Simulation summary

Ba5Pd4Cu4 (space group Immm) | r2SCAN | minimum over directions of the phonon-limited resistivity ρ at 300 K (r2SCAN, with SOC correction if any) 19.12 μΩ cm
Cs₃Hf₂KO₆ (space group Pmc2₁) | r2SCAN | net spin moment 0.0 μB per atom
B₂IrTa (space group P6̄m2) | PBEsol | mass per unit volume 14.35 g/cm^3 | ΔE vs. competing phases 464 meV atom⁻¹ | density of states at the Fermi energy 0.55 per eV per atom
fergusonite YNbO4 (space group C2/c) | HSE06 | calculated bandgap 5.2 eV; vs experiment: band gap 4.56 eV (monoclinic fergusonite, powder, 300 K, diffuse reflectance)
Mo₂S₄Se₂W (space group P3m1), (0001) facet | r2SCAN+rVV10 | γ_surf 0.2 J/m²
Ba₂F₁₀Hf₂O₂ (space group C2/m) | HSE06 | calculated minimum direct band gap 6.05 eV
I₃KMg (space group Pnma) | r2SCAN+rVV10 | mass per unit volume 4.15 g/cm^3 | ΔE vs. competing phases 0 meV atom⁻¹ | cohesion energy 2.83 eV per atom
TiFe4Co4ZnGa2 (space group I-4m2) | r2SCAN | net spin moment 1.2 μB per atom